Simulation summary

Q: What does PBE give for the (001) face of monoclinic Na<sub>3</sub>HF<sub>2</sub> [No. 12] (t<sub>film</sub> = 12.7 Å)?
A: The theoretical smallest valence-to-conduction band gap at the same k-point is 3.881 eV.

Task: estimate the rev-vdW-DF2 result for a sheet of Sn2S3Se [Pm] (1 layer).
Answer: theoretical smallest valence-to-conduction band gap at the same k-point 1.080 eV

When CdI2 (P63mc) is measured, the smallest direct gap is 3.8 eV (at an unstated temperature, by optical reflectivity, on a single crystal).
Task: estimate the LDA result for a 2D sheet of 2H-cadmium iodide [No. 164] (2 monolayers).
Answer: theoretical smallest valence-to-conduction band gap at the same k-point 2.357 eV

When GaP0.5As0.5 (alloy, F-43m) is measured, the smallest direct gap is 2.04 eV (polycrystal, 1e+17 carriers per cm³, 300 K, electroreflectance).
Task: estimate the HSE06@PBE result for the (11-20) face of CuPt-ordered Ga<sub>2</sub>PAs (t<sub>film</sub> = 3.9 Å).
Answer: theoretical smallest valence-to-conduction band gap at the same k-point 2.628 eV

Q: What does GLLB-SC give for orthorhombic SrCaSi [No. 62]?
A: The theoretical smallest valence-to-conduction band gap at the same k-point is 1.225 eV.

Measurements on bulk LiNbO3 (R3c) find a smallest direct gap of 4.0 eV (single crystal, 298 K, direct transition).
Task: estimate the optB88-vdW result for the (11-20) face of ferroelectric lithium niobate [No. 161] (t<sub>film</sub> = 5.1 Å).
Answer: theoretical smallest valence-to-conduction band gap at the same k-point 3.612 eV

Q: What does PBE0@PBE give for tetragonal LiO<sub>4</sub>I [No. 88]?
A: The theoretical smallest valence-to-conduction band gap at the same k-point is 4.413 eV.

Task: estimate the HSE06@PBE result for the (010) face of monoclinic Al<sub>6</sub>As<sub>4</sub>SbP [No. 8] (t<sub>film</sub> = 12.3 Å).
Answer: theoretical smallest valence-to-conduction band gap at the same k-point 1.940 eV

In experiments on MgZnO2 (alloy, P63mc), the band gap is 4.5 eV (film).
Task: estimate the PBE+D3 result for the (11-20) face of rhombohedral MgZnO<sub>2</sub> [No. 166] (t<sub>film</sub> = 4.5 Å) (remark: doubtful: the gap is so narrow that the bands may be crossed or inverted).
Answer: theoretical smallest valence-to-conduction band gap at the same k-point 0.128 eV

Experimentally, BN (hexagonal (h-BN), P63/mmc) has a smallest direct gap of 6.45 eV (film, doped, 300 K, photocurrent excitation spectroscopy).
Q: What does rev-vdW-DF2 give for a 2D sheet of hexagonal boron nitride [No. 187] (1 layer thick)?
A: The theoretical smallest valence-to-conduction band gap at the same k-point is 4.712 eV.

Task: estimate the HSE03 result for a 2D sheet of rhombohedral GeSb<sub>2</sub>S<sub>2</sub>Te<sub>2</sub> [No. 160] (1 layer thick).
Answer: theoretical smallest valence-to-conduction band gap at the same k-point 1.259 eV

Q: What does PBEsol+D3 give for the (11-20) face of hexagonal lanthanum oxysulfide [No. 164] (t<sub>film</sub> = 8.0 Å)?
A: The theoretical smallest valence-to-conduction band gap at the same k-point is 2.643 eV.

Task: estimate the HSEsol result for the (100) face of orthorhombic InGaS<sub>2</sub> [No. 31] (t<sub>film</sub> = 7.6 Å).
Answer: theoretical smallest valence-to-conduction band gap at the same k-point 2.024 eV

Q: What does PBE+D3 give for the (100) face of orthorhombic GaAl<sub>4</sub>As<sub>5</sub> [No. 44] (t<sub>film</sub> = 6.0 Å) (remark: doubtful: the cell isn't fully relaxed)?
A: The theoretical smallest valence-to-conduction band gap at the same k-point is 0.640 eV.

In the lab, Sb2S3 (Pnma) shows a smallest direct gap of 1.72 eV (single crystal, optical absorption).
Q: What does HSE03 give for Sb2S3 [C2/m]?
A: The theoretical smallest valence-to-conduction band gap at the same k-point is 1.297 eV.

Task: estimate the LDA result for the (100) face of orthorhombic Ge<sub>5</sub>Si [No. 44] (6.1-Å-thick slab passivated with hydrogen).
Answer: theoretical smallest valence-to-conduction band gap at the same k-point 1.494 eV

Task: estimate the PBEsol result for monoclinic Cu<sub>2</sub>CdSnO<sub>4</sub> [No. 12] (remark: doubtful: the gap is so narrow that the bands may be crossed or inverted).
Answer: theoretical smallest valence-to-conduction band gap at the same k-point 0.392 eV

Q: What does HSE06@PBE give for the (010) face of orthorhombic RbTlTe [No. 62] (t<sub>film</sub> = 10.2 Å)?
A: The theoretical smallest valence-to-conduction band gap at the same k-point is 1.843 eV.

Task: estimate the PBE+D3 result for the (110) surface of Si2CGe [Pmc21] (9.0 Å film).
Answer: theoretical smallest valence-to-conduction band gap at the same k-point 0.924 eV

Experiment gives HfO2 (P21/c) a smallest direct gap of 5.61 eV (monoclinic, powder, 300 K, diffuse reflectance).
Task: estimate the LDA result for monoclinic HfO2 [P21/c].
Answer: theoretical smallest valence-to-conduction band gap at the same k-point 4.007 eV

When bulk YOF (R-3m) is measured, the band gap is 7.2 eV (powder).
Q: What does HSE06@PBE give for the (100) face of tetragonal yttrium oxyfluoride [No. 129] (t<sub>film</sub> = 9.5 Å)?
A: The theoretical smallest valence-to-conduction band gap at the same k-point is 5.647 eV.

Task: estimate the LDA result for orthorhombic HfSnO<sub>4</sub> [No. 30].
Answer: theoretical smallest valence-to-conduction band gap at the same k-point 2.995 eV

Q: What does HSE06 give for C40 tungsten disilicide?
A: The theoretical smallest valence-to-conduction band gap at the same k-point is 1.132 eV.

In the lab, bulk ZrO2 (monoclinic, P21/c) shows a smallest direct gap of 5.3 eV (electron energy loss spectroscopy).
Task: estimate the RPBE result for the (001) face of rutile-type zirconia (t<sub>film</sub> = 9.7 Å).
Answer: theoretical smallest valence-to-conduction band gap at the same k-point 3.878 eV

As measured, bulk Sr2MgB2O6 (C2/m) has an optical gap of 7.21 eV (single crystal, UV cut-off edge in transmission).
Task: estimate the HSE06@PBE result for the (100) face of monoclinic Sr<sub>2</sub>MgB<sub>2</sub>O<sub>6</sub> [No. 12] (t<sub>film</sub> = 12.0 Å).
Answer: theoretical smallest valence-to-conduction band gap at the same k-point 4.817 eV

Q: What does PBEsol+U give for monoclinic TiGe<sub>2</sub>O<sub>6</sub> [No. 5]?
A: The theoretical smallest valence-to-conduction band gap at the same k-point is 4.026 eV.

Task: estimate the HSE06@PBE result for the (11-20) face of hexagonal CsLuS<sub>2</sub> [No. 194] (t<sub>film</sub> = 5.9 Å).
Answer: theoretical smallest valence-to-conduction band gap at the same k-point 2.937 eV

Experiment gives bulk Sb2Se3 (orthorhombic, Pnma) a smallest direct gap of 1.17 eV (298 K).
Task: estimate the HSE06@PBE result for a sheet of Sb2Se3 [Pnma] (2 layers).
Answer: theoretical smallest valence-to-conduction band gap at the same k-point 1.337 eV

Task: estimate the HSE06@PBE result for a (110)-oriented film of boron phosphide (thickness ~10 Å, As replacing the outermost P atoms).
Answer: theoretical smallest valence-to-conduction band gap at the same k-point 2.457 eV

Task: estimate the LDA result for the (11-20) surface of GaAl2Sb3 [P3m1] (4.4 Å film).
Answer: theoretical smallest valence-to-conduction band gap at the same k-point 1.401 eV

Task: estimate the HSE06 result for the (001) face of orthorhombic Pb<sub>3</sub>S<sub>2</sub>Se [No. 71] (t<sub>film</sub> = 12.7 Å).
Answer: theoretical smallest valence-to-conduction band gap at the same k-point 1.502 eV

Experiment gives bulk NaCl (NaCl structure, Fm-3m) a band gap of 8.5 eV (approximate value).
Q: What does HSE06@PBE give for the (110) face of rock-salt sodium chloride (t<sub>film</sub> = 11.9 Å)?
A: The theoretical smallest valence-to-conduction band gap at the same k-point is 5.661 eV.